Simulation summary

formula, symmetry, system, lab value, functional, remark, result
monoclinic AuPtAgO4, P2/m, -, -, DFT-r2SCAN, -, net magnetic moment 0.00 μB/atom
Zr2WN2, I4/mmm, spin-orbit: if heavy, -, "the Boltzmann equation for a metal (on r2SCAN's electron-phonon coupling, with PBEsol's spin-orbit correction)", -, "phonon-limited resistivity at 300 K in r2SCAN, with any correction for spin-orbit coupling 19.89 μΩ cm; phonon-limited resistivity at 300 K along the best direction 13.51 μΩ cm; ratio of the highest to the lowest resistivity by direction 26.93; mean free path of electrons at 300 K in r2SCAN, with any correction for spin-orbit coupling 7.7 nm; Drude lifetime of the electrons at 300 K in r2SCAN, with any correction for spin-orbit coupling 9.8 fs; resistivity at 300 K of a square wire 8 nm wide in r2SCAN, with any correction for spin-orbit coupling 25.3 μΩ cm"
rhombohedral BiLaO3, R3c, -, -, DFT-HSE06, -, formation energy -2.29 eV/atom
monoclinic NaGeNbO5, P21/c, -, -, DFT-HSE06, -, calculated least direct gap 4.87 eV; calculated band gap with spin-orbit coupling 4.87 eV
rhombohedral GaCu2Sr, R-3m, (0001) face, -, DFT-PBEsol, -, surface energy 0.84 J/m2
TiCuSn, P63mc, (11-20) surface, -, r2SCAN+rVV10, -, surface energy 1.59 J/m2
rhombohedral PrN, R3m, -, PrN (Fm-3m): volume = 17.12 Å³/atom (diffraction), optB86b-vdW, -, volume 17.5 Å³/atom
tetragonal TaBa2O4, I4/mmm, -, -, "the Boltzmann equation for a metal (r2SCAN, scaled by Ziman's formula, with PBEsol's spin-orbit correction)", -, "phonon-limited resistivity at 77 K by Ziman's formula in r2SCAN, with any correction for spin-orbit coupling 4.44 μΩ cm"
tetragonal Sr3BN3, P4/mmm, -, -, DFT-r2SCAN, -, shear modulus 21 GPa; Young's modulus 57 GPa
orthorhombic NbHgS2, Pmc21, -, -, r2SCAN+rVV10, -, volume 21.4 Å³/atom
monoclinic Ti2LiN3, C2/m, (10-1) face, -, DFT-r2SCAN, -, surface energy 1.14 J/m2
Rb2TaNbO6, R3m, -, -, DFT-r2SCAN, -, volume 13.5 Å³/atom
YAu2O4, I41/a, -, -, DFT-r2SCAN, -, net magnetic moment 0.00 μB/atom
AgIrS2, R-3m, -, -, DFT-HSE06, -, static dielectric constant 9.1
tetragonal MgLi2SiTe4, I-4, -, -, DFT-r2SCAN, without LO-TO splitting, highest zone-center phonon frequency 359 cm-1
GeSeS, Pmmn, -, -, r2SCAN+D4, -, net magnetic moment 0.00 μB/atom
rhombohedral VZnPN4, R3, -, -, "a learned potential, on a structure that the potential relaxed and DFT didn't", -, "volume by a learned potential, on a structure that it relaxed and DFT didn't 11.86 Å³ per atom; formation energy by a learned potential, on a structure that it relaxed and DFT didn't -0.439 eV per atom; energy above rivals by a learned potential, on a structure that it relaxed and DFT didn't 229 meV per atom"
rhombohedral ordered Hg0.25Cd0.75Se2, R-3, "temperature: 600, bands: hse06, carriers: electrons, doping: 19", -, "strained cells' levels (r2SCAN, without spin-orbit coupling)", -, electrons' deformation potential 3.1 eV
cubic ordered BaTa0.5Nb0.5O3, Fm-3m, -, -, "r2SCAN, for the best-conducting or the mean polarisation", -, energy of the lowest plasmon for the best-conducting or the mean polarisation 2.03 eV
monoclinic Mo2CuO7, C2, -, -, DFT-r2SCAN, -, calculated band gap 1.16 eV
rhombohedral V2Ta6LaSr7O24, R3, -, -, DFT-r2SCAN, -, density 7.49 g/cm³; energy above competing phases 33 meV/atom; states at Fermi level 0.07 per eV per atom
rhombohedral InCdPS, R3m, "temperature: 300, grain: 20", -, r2SCAN+rVV10, -, lattice thermal conductivity in its best direction at 300 K by the Boltzmann equation in r2SCAN 17.56 W/(m K); mean lattice thermal conductivity with one isotope of each element at 300 K by the Boltzmann equation in r2SCAN 17.74 W/(m K); share of the heat-carrying phonons' scattering that is by four-phonon collisions at 300 K by the Boltzmann equation in r2SCAN 26.6 %; free path beyond which half of the heat is carried at 300 K by the Boltzmann equation in r2SCAN 175.4 nm; lattice thermal conductivity along a at 300 K by the Boltzmann equation in r2SCAN 17.56 W/(m K); lattice thermal conductivity along b at 300 K by the Boltzmann equation in r2SCAN 17.56 W/(m K)
cubic ZrCa6O8, Fm-3m, -, -, DFT-r2SCAN, -, density 3.51 g/cm³; energy above competing phases 16 meV/atom; cohesive energy 6.06 eV/atom
LiAg2Sb, I4/mmm, -, -, G0W0 from r2SCAN, -, lifetime of electrons at 2 eV by G0W0 9.4 fs; inelastic mean free path of electrons at 2 eV by G0W0 9.7 nm; inelastic mean free path of electrons at 5 eV by G0W0 2.7 nm; lifetime of holes at 2 eV by G0W0 10.5 fs; inelastic mean free path of holes at 2 eV by G0W0 9.5 nm
monoclinic Ga2ScCu3O6, C2/m, -, -, r2SCAN+U, -, calculated least direct gap 2.06 eV
Cu2HgSiTe2S2, C2, -, -, DFT-r2SCAN, -, net magnetic moment 0.00 μB/atom
Sc2HfN3, P-3m1, -, -, DFT-r2SCAN, -, bulk modulus 232 GPa
Ni2Sc8N8H, C2/m, -, -, "r2SCAN, with independent particles", -, film's extinction coefficient k at 193 nm 1.52; film's refractive index n at 193 nm 2.24
monoclinic Sc4SrO6, C2/m, -, -, DFT-r2SCAN, -, volume 12.0 Å³/atom
beta-AlGaO3, -, temperature: 300, -, "Boltzmann equation in PET-MAD, on a structure that the potential relaxed and DFT didn't", -, "mean lattice thermal conductivity at 300 K by the Boltzmann equation in a learned potential 24.63 W/(m K); lattice thermal conductivity in its best direction at 300 K by the Boltzmann equation in a learned potential 32.92 W/(m K); lattice thermal conductivity in its worst direction at 300 K by the Boltzmann equation in a learned potential 18.19 W/(m K); ratio of the best direction's lattice thermal conductivity to the worst's at 300 K by the Boltzmann equation in a learned potential 1.81; mean lattice thermal conductivity with one isotope of each element at 300 K by the Boltzmann equation in a learned potential 24.99 W/(m K); mean width of the phonons, as a share of their frequency, at 300 K by the Boltzmann equation in a learned potential 0.94 %"
triclinic Zn5O8H8Br6, P-1, -, -, evGW0, -, calculated band gap 3.48 eV
cubic AlSc3N, Pm-3m, spin-orbit: if heavy, -, DFT-r2SCAN, -, "resistivity at 300 K of a square wire 8 nm wide in r2SCAN, with any correction for spin-orbit coupling 55.0 μΩ cm"